| crystal | space group | system | method | cell volume per atom [A^3/atom] | lab value |
|---|---|---|---|---|---|
| Cu5InTe | P4/mmm | - | vdW-DF-C09 | 15.9 | - |
| Ti3S4Se2 | No. 156 | - | rVV10 | 20.6 | - |
| Ag2Ga2S3Te | No. 5 | -3% (001) biaxial strain | HSE06 hybrid DFT | 23.1 | - |
| Ta2TiSi2C5 | No. 156 | -1.5% (11-20) biaxial strain | HSE06 hybrid DFT | 12.1 | - |
| In4GaAs3Sb2 | No. 160 | +1% (11-20) biaxial strain | PET-OMAD-S (machine-learned potential) | 30.0 | - |
| SnWS2Se2 | No. 187 | - | r2SCAN+rVV10 | 21.5 | - |
| W3VC4 | No. 38 | - | HSE06 hybrid DFT | 10.0 | - |
| LaNiZnGa2 | I-4m2 | - | OFR2 | 18.0 | - |
| Ca2Au2AsP | No. 12 | - | rev-vdW-DF2 | 21.7 | - |
| Hf3SnS8 | No. 3 | - | GGA-PBEsol | 21.5 | - |
| IrIn6 | No. 123 | -3% (110) biaxial strain | HSE06 hybrid DFT | 23.3 | - |
| Sn7Si | No. 121 | - | DFT-LDA | 24.8 | - |
| NbVRu | No. 107 | - | HSE06 hybrid DFT | 14.7 | - |
| NbCd3 | No. 221 | - | HSE06 hybrid DFT | 19.6 | volume = 18.72 Å³/atom (diffraction) |
| Zn4AuCu | No. 123 | - | r2SCAN meta-GGA | 14.0 | - |
| Sr2CaSe3 | No. 164 | - | GGA-PBEsol | 28.2 | - |
| GeSe2 | No. 140 | - | HSE06 hybrid DFT | 22.2 | - |
| Rb2HfF4Cl2 | No. 12 | - | GGA-PBEsol | 22.3 | - |
| tetragonal SrWO4 | - | - | CHGNet 0.3.0 (machine-learned potential) | 15.3 | - |
| PtGeTe | No. 31 | - | optPBE-vdW | 22.6 | - |
| CdSn3Te4 | No. 123 | - | AM05 | 30.2 | - |
| MgNb2Rh3 | No. 123 | - | GGA-PBEsol | 15.2 | - |
| TlInO2 | No. 166 | - | r2SCAN+rVV10 | 15.3 | - |
| Pt2CuZn | No. 25 | - | r2SCAN meta-GGA | 14.0 | - |
| TiNbAlN | No. 187 | - | DFT-LDA | 13.2 | - |
| Ag2Ga2GeO6 | No. 12 | under 6 GPa pressure | OFR2 | 11.9 | - |
| FeRh3Al2 | No. 123 | - | HISS | 13.2 | - |
| Zn3InSnSe2 | No. 166 | - | SG4 | 19.7 | - |
| Ir5Ni | P4/mmm | +2% biaxial strain in the (110) plane | HSE12 | 13.7 | - |
| SrCaHgGe | I-4m2 | - | GGA-PBEsol | 26.6 | - |
| Ni3AgN | No. 221 | +3% (001) biaxial strain | r2SCAN meta-GGA | 11.3 | - |
| RhNi2Ag3 | No. 123 | - | DFT-LDA | 13.6 | - |